formula & space group & measured & functional & remark & result \\
\hline
Sr2ZnAl7 & P-4m2 & - & SevenNet-0 (machine-learned potential) & - & volume 22.2 Å³ per atom \\
rhombohedral BaCaIrGa & #160 & - & WC & doubtful: it includes the strain energy of another functional's geometry & formation energy -0.43 eV per atom \\
orthorhombic TiTa2Mo3 & #35 & - & PBEsol & - & longitudinal speed of sound in a polycrystal 5.133 km/s; transverse speed of sound in a polycrystal 2.485 km/s; elastic Debye temperature 328.8 K \\
KNaLiP & R3m & - & PBEsol & - & formation energy -0.38 eV per atom \\
tetragonal ordered Ga0.8Al0.2N & #119 & - & vdW-DF2 & - & volume 12.2 Å³ per atom \\
Ag3AuO2 & R-3m & - & MACE-MPA-0 (machine-learned potential) & - & bulk modulus 68 GPa \\
trigonal CaMg2Sb2 & #164 & volume = 28.51 Å³/atom (diffraction) & r²SCAN & - & volume 28.5 Å³ per atom \\
monoclinic NaSr2LaS4 & #10 & - & PET-OMAD-S (machine-learned potential) & without LO-TO splitting & highest zone-center phonon 263 cm⁻¹ \\